compound & symmetry & system & functional & result & experiment \\
\hline
PbCd4S5 & C2/m & (010) face, film thickness 3.9 Å & r²SCAN & mean distance to the nearest neighbour 2.495 Å; distance between the film's outermost nuclei 2.943 Å; shortest distance between two atoms 2.453 Å & - \\
CaMnSi & P4/nmm & - & GGA-PBEsol & lattice constant a 3.903 Å; lattice constant c 7.538 Å & a = 4.194 Å (300 K, powder X-ray diffraction) \\
PtSeTe & P3m1 & phosphorus at the selenium position, doped with 11.1% phosphorus & r2SCAN+D3(BJ) & density of states within about 0.4 eV of the Fermi level 0.261 states/eV per atom & - \\
BiInSb2Te6 & Cm & isolated sheet, layer count 2 & PBE+D3(BJ) & cleavage energy 0.5 J/m2 & - \\